Simulation summary

The (110) face of cubic Na₃Bi (8.1 Å film) was studied in r2SCAN, where its mean nearest-neighbour distance equals 3.154 angstrom, its height difference between the highest and lowest nuclei in the film equals 5.785 angstrom and its separation of the closest pair of atoms equals 3.083 angstrom. Experiment gives Mo0.5W0.5Se2 (monolayer, P63/mmc) an optical gap of 1.57 eV (monolayer, 300 K, photoluminescence). WMoSe₄ (C2/m) was studied in HSEsol, where its computed band-gap energy equals 1.43 eV. Experiment gives bulk BaF2 (Fm-3m) a smallest direct gap of 11.0 eV (far-UV reflectance). The (111) face of fluorite-type BaF₂ (10.9 Å film) was studied in HSE06, where its computed smallest direct gap equals 7.780 eV. Within PBEsol, a neutral oxygen vacancy (VO) in spinel Co₃O₄ (28-atom cell, O-rich) (remark: not the ground state) is found to have an E_f of 3.59 eV. Within PBEsol, Ga₂AlP₃ (I4̄m2) is found to have a computed smallest direct gap of 1.669 eV. Sb substituting for Se in MoSeTe (P-3m1) (1 in 8) was studied in r2SCAN (remark: doubtful: it includes the strain energy of another functional's geometry), where its substitution energy E_sub equals 1.81 eV. Within PBEsol, the (101̄0) face of MnCoS₂ (P3̄m1) (5.7 Å film) is found to have a D(E) averaged from about 0.2 eV below to about 0.2 eV above EF of 0.700 states/eV per atom, a near-EF spin polarization of 27.38 % and a largest atomic spin magnetic moment of 1.739 Bohr magnetons. Within r²SCAN+rVV10, a 2D form of β-PbO (2 layers) is found to have an ionisation energy of 5.02 eV. Within MACE-MPA-0 (machine-learned potential), Mg₂Co (P6₂22) is found to have a bulk modulus B0 of 65 GPa. Within PBE, a neutral germanium vacancy (VGe) (site 1 of 2) in a sheet of GeAsSe (24-atom cell) is found to have an ionisation energy of 4.96 eV. Within r2SCAN, the (111) face of face-centered cubic Au (7.2 Å film) is found to have a D(E) averaged from about 0.2 eV below to about 0.2 eV above EF of 0.303 states/eV per atom. CeZr₃O₈ (Pm3̄m) was studied in SevenNet-l3i5 (machine-learned potential), where its atomic volume equals 11.9 Å3/atom. Within PBE, HfSnSe₄ (I4₁/a) is found to have an atomic volume of 25.3 Å3/atom. The (010) face of Al₃AsSb₂ (Imm2) (19.0 Å film) was studied in PBEsol, where its electron affinity χ equals 4.35 eV. Within PBE, B2 MnV (remark: doubtful: it includes the strain energy of another functional's geometry) is found to have a ΔHf of -0.24 eV per atom. The (010) face of Ta₂W₃Mo (Cmm2) (4.5 Å film) was studied in optB88-vdW, where its WF equals 4.83 eV. An aluminum dopant on a silicon site (AlSi) in Ge₅Si (I4̄m2) (1 in 5) was studied in PBE, where its cell parameter a equals 4.061 angstrom, its length of lattice vector c equals 17.07 angstrom, its mean dopant–neighbour distance over the 4 closest atoms equals 2.497 angstrom and its relative variation of the volume per atom equals 0.786 %. Within rSCAN, Sc2AlGaO6 (R3) (remark: doubtful) is found to have an electron band mass of 2.61 mₑ. An aluminum dopant on a tin site (AlSn) in Sn₃SiGe₄ (P4̄3m) (1 in 12) was studied in LDA (remark: doubtful: it includes the strain energy of another functional's geometry), where its substitution energy E_sub equals 0.02 eV. An aluminum dopant on a hafnium site (AlHf) in HfPtS₂Se₂ (Imm2) (1 in 4) was studied in PBE, where its computed largest Eg near the Fermi energy equals 0.303 eV and its computed gap between the highest occupied and lowest unoccupied levels equals 0.000 eV. Within PBEsol, ThCoGa₄ (Cmcm) is found to have a ΔHf of -0.53 eV per atom. A neutral tungsten vacancy (VW) in 2H-WSe₂ (24-atom cell, Se-rich) was studied in PBE+D3(BJ), where its E_f equals 3.18 eV. Within LDA+U, the (110) surface of ZnCdO2 (P4/mmm) (9.0 Å film) is found to have a D(E) averaged from about 0.2 eV below to about 0.2 eV above EF of 0.073 states/eV per atom. Within PBE, the (010) face of Pb₃Se₂Te (P2₁/m) (8.8 Å film) is found to have an electron affinity χ of 3.77 eV.